Calculated properties

With DFT-PBE, we obtain for TiW2NbSi4 (Pmm2, no. 25) (uniaxial [100] strain of +2.4%) a lattice parameter along the a axis of 3.089 Å, a lattice parameter b of 7.696 Å, a c lattice constant of 5.180 Å, a volumetric mass density of 8.371 g/cm3, a ⟨d_NN⟩ of 2.578 Å and a shortest bond length from Si to its first coordination sphere of 2.550 Å.

With DFT-r2SCAN, we obtain for InAlPSb (P3m1, no. 156) a lowest ω_opt(Γ) (< 0 if imaginary) of 55.88 cm⁻¹.

Calculations on Ga8PAs6Sb (Pmm2, no. 25) with PET-OMAD-S (machine-learned potential) yield a bulk modulus B_0 of 63 GPa.

Calculations on PdNiGe (P63/mmc, no. 194) with PET-OMat-S (machine-learned potential) yield a single-crystal elastic constant C11 of -24.71 GPa, a single-crystal elastic constant C12 of 426.9 GPa, a single-crystal elastic constant C13 of 93.67 GPa, a single-crystal elastic constant C33 of 228.7 GPa and a single-crystal elastic constant C44 of 14.72 GPa.

With TPSS, we obtain for Ni4GeSi3 (R3, no. 146) (+2.4% biaxial (0001) strain at constant perpendicular cell length) a D(E) averaged from about 0.2 eV below to about 0.2 eV above E_F of 0.371 states/eV per atom.

Calculations on a sheet of ZrSnS2Se2 (+2% uniaxial strain along a shortest lattice vector) with optB88-vdW (remark: doubtful: the cells may differ in a second way, such as a distortion that only some of them made, so their differences needn't come from the stated change) yield a 2D uniaxial stress σ (positive in tension) of 1.021 N/m.

Calculations on Mg3Zn3S5Te (P3m1, no. 156) with DFT (LDA) (remark: doubtful: it includes the strain energy of another functional's geometry) yield a formation energy of -1.05 eV per atom.

Calculations on SrPbTi2O6 (I4mm, no. 107) (same cell size and shape as BaSrTi2O6) with PBEsol0 yield a calculated E_g^dir of 4.218 eV.

Calculations on MgCuO2 (P4mm, no. 99) (same cell size and shape as MgSnO2) with PBE+D3(BJ) (remark: doubtful) yield a D(E) averaged from about 0.2 eV below to about 0.2 eV above E_F of 0.197 states/eV per atom.

With DFT-r2SCAN, we obtain for NiTiO3 (R3c) a lattice parameter along the a axis of 5.004 Å, a c lattice constant of 13.84 Å, a volumetric mass density of 5.130 g/cm3 and a ⟨d_NN⟩ of 1.896 Å. In the lab, NiTiO3 (hexagonal, R-3) shows a density of 5 g/cm³ (298 K). In the lab, NiTiO3 (R3c) shows a = 5.021, c = 13.84 Å (film, high-resolution X-ray diffraction).

Calculations on Ruddlesden-Popper Ba2SnO4 (I4/mmm, no. 139) ((001) in-plane biaxial strain of -3.6%) with PBE0@PBE yield a calculated E_g^dir of 5.337 eV.

Calculations on a sheet of Bi2InSbTe6 (+2% biaxial strain in its plane) with DFT-PBE (remark: doubtful) yield an electron affinity (EA) of 4.63 eV.

With DFT-PBEsol, we obtain for MnNbSi2 (P21, no. 4) a mean atomic volume of 13.6 Å3/atom.

Calculations on LiPbTiH6 (F-43m, no. 216) ((001) in-plane biaxial strain of +2%) with DFT-r2SCAN yield a D(E) averaged from about 0.2 eV below to about 0.2 eV above E_F of 0.331 states/eV per atom, a spin polarization ratio near the Fermi energy of 75.14 % and a largest atomic spin magnetic moment of 0.597 Bohr magnetons.

With DFT-r2SCAN, we obtain for Pb3CdTe4 (P4/mmm, no. 123) a volumetric mass density of 7.752 g/cm3 and a ⟨d_NN⟩ of 3.119 Å.

With DFT (LDA), we obtain for Pb8SeTe7 (C2/m, no. 12) (uniaxial [010] strain of +0.8%) a directionally averaged hole effective mass (harmonic mean) of 0.076 m₀, a strain energy of 0.358 meV/atom and a longitudinal stress in uniaxial tension (+) or compression (−) of 0.456 GPa.

With MACE-MPA-0 (machine-learned potential), we obtain for normal spinel CuGa2O4 a mean atomic volume of 10.7 Å3/atom.

Calculations on TiReS2Se2 (Pm, no. 6) with DFT (LDA) (remark: doubtful: it includes the strain energy of another functional's geometry) yield a formation energy of -0.77 eV per atom.

With DFT-PBEsol, we obtain for NaTiNBr (R3m, no. 160) ((11-20) in-plane biaxial strain of +1%) a mean atomic volume of 16.1 Å3/atom.

With DFT-PBE, we obtain for Hg3ZnSe4 (P3m1) (remark: doubtful: it includes the strain energy of another functional's geometry) a formation energy of -0.32 eV per atom.

With DFT-PBE, we obtain for TaIrAl2 (I-4m2, no. 119) (uniaxial [110] strain of +1.2%) (remark: doubtful: it includes the strain energy of another functional's geometry) a strain energy of -0.556 meV/atom.

Calculations on Cs3MnCu2F9 (P4/mmm, no. 123) with PBE+U yield a net spin moment of 0.20 μB/atom.

With PET-MAD-S 1.6 (machine-learned potential), we obtain for SnGe5Te6 (Pm) a mean atomic volume of 28.9 Å3/atom.

With PET-MAD-S 1.6 (machine-learned potential), we obtain for WS3 (P6/mmm, no. 191) (remark: doubtful: it includes the strain energy of another functional's geometry) a formation energy of -0.15 eV per atom.

Calculations on Mg2Ir5CoB2 (P4/mbm) with DFT-PBE yield a lattice parameter along the a axis of 9.429 Å and a c lattice constant of 2.918 Å.

Calculations on GaBNP (P3m1) with DFT (LDA) yield a formation energy of -0.47 eV per atom.

With revPBE, we obtain for BiInO3 (R-3, no. 148) a formation energy of -1.28 eV per atom.

With DFT-PBE, we obtain for NbWCN (P3m1, no. 156) a D(E) averaged from about 0.2 eV below to about 0.2 eV above E_F of 0.136 states/eV per atom.

Calculations on EuCo2Al9 (P6/mmm) (+4.5% uniaxial strain along [1-100], other dimensions held) with DFT-PBE yield a net spin moment of 0.59 μB/atom.

Calculations on Ba3SnTi2O9 (P4/mmm) with CHGNet 0.3.0 (machine-learned potential) yield a mean atomic volume of 13.7 Å3/atom.

Calculations on Pt4GeSi3 (Pm, no. 6) (uniaxial [010] strain of +1%) with DFT-PBEsol yield a calculated VBM–CBM gap of 0.00 eV.

Calculations on cubic PbZrO3 (Pm-3m) with DFT-PBEsol (remark: doubtful) yield a ⟨d_NN⟩ of 2.238 Å and an average distance from the Zr site to its 6 nearest neighbors of 2.067 Å.